DFT results

Task: estimate the PET-OMat-S (machine-learned potential) result for Co1 Ga1 Ni1 Ta1 (F-43m, no. 216) (remark: without LO-TO splitting).
Answer: highest zone-center phonon 196 cm⁻¹

Q: What does r²SCAN+rVV10 give for Cl7 I1 Mo2 O2 (P1, no. 1) (+0.75% biaxial strain in the (100) plane) (remark: doubtful)?
A: The hole mass (harmonic mean over directions) is 3.339 m_e.

Q: What does HSE06 hybrid DFT give for RuTiTaO6 (P42nm) (-1.5% biaxial strain in the (001) plane, other dimensions held)?
A: The magnetic moment is 0.11 μB per atom.

Task: estimate the PBEsol+SOC result for Bi1 Ni1 Pt6 (P4/mmm, no. 123).
Answer: density of states within about 0.2 eV of the Fermi level 1.296 states/eV per atom, largest spin moment on one atom 0.709 μB and largest orbital moment on one atom, in size 0.044 μB

Task: estimate the PET-MAD-S 1.6 (machine-learned potential) result for Al3 As1 Ga1 N3 (P3m1, no. 156).
Answer: volume 13.0 Å³ per atom

Task: estimate the DFT (PBEsol) result for As3 Mn4 Ru8 Sb1 (Pm-3m, no. 221) (-2.25% uniaxial strain along [001], other dimensions held).
Answer: magnetic moment 0.99 μB per atom

Task: estimate the PET-OMat-S (machine-learned potential) result for Nb3GeN (Cmcm).
Answer: shear modulus (Hill average) 85.31 GPa, Young's modulus (Hill average) 224.3 GPa, Poisson's ratio (Hill average) 0.314, longitudinal speed of sound in a polycrystal 6.202 km/s, transverse speed of sound in a polycrystal 3.227 km/s and elastic Debye temperature 437.8 K

Q: What does rMS-RPBEl give for CuAu-ordered CuInS2 (P-4m2, no. 115) (+0.5% uniaxial strain along [110])?
A: The onset of strong absorption (10 per μm) is 1.692 eV, the reflectance at 589 nm is 24.76 %, the refractive index at 589 nm is 2.740, the extinction coefficient at 589 nm is 0.761, the refractive index at 193 nm is 1.883 and the extinction coefficient at 193 nm is 1.671.
In the lab, unstrained CuInS2 (chalcopyrite, I-42d) shows a refractive index of 2.6.

Q: What does MACE-MPA-0 (machine-learned potential) give for Al4 Co1 Ir2 (P4/mmm, no. 123)?
A: The shear modulus (Hill average) is 81.21 GPa, the Young's modulus (Hill average) is 210.9 GPa, the elastic constant C11 is 308.3 GPa, the elastic constant C12 is 89.57 GPa, the elastic constant C13 is 124.5 GPa and the elastic constant C33 is 275.1 GPa.

Task: estimate the PBEsol+SOC result for Co2 Fe1 Ga1 (Fm-3m, no. 225) (at 4.5 GPa).
Answer: magnetic moment 1.24 μB per atom
Measurements on Co2 Fe1 Ga1 (Fm-3m) at ambient pressure find a saturation moment per atom of 1.292 μB.

Task: estimate the HSE06 hybrid DFT result for Ba2 Bi1 Cl1 (R-3m, no. 166).
Answer: formation energy -1.70 eV per atom

Q: What does r2SCAN meta-GGA give for Bi2 Sr3 (R-3c, no. 167)?
A: The hole mass (harmonic mean over directions) is 0.347 m_e and the energy relative to the R-3 structure is 78.69 meV/atom.

Task: estimate the r2SCAN meta-GGA result for Co2Ni3Pd3 (P2/m) (-1% uniaxial strain along [010]).
Answer: density of states within about 0.2 eV of the Fermi level 0.961 states/eV per atom, spin polarisation near the Fermi level -73.25 % and largest spin moment on one atom 2.035 μB

Task: estimate the SCAN0 result for Ni1 O3 Sr1 (P6_3mc, no. 186) (-2.25% biaxial strain in the (11-20) plane).
Answer: calculated band gap 4.09 eV

Task: estimate the MACE-MPA-0 (machine-learned potential) result for Al1 Hf2 Nb1 (Cmcm, no. 63) (-2% uniaxial strain along [001]).
Answer: volume 18.9 Å³ per atom

Q: What does LDA (VWN) give for B19 TiAu (+1.5% uniaxial strain along [010])?
A: The magnetic moment is 0.26 μB per atom.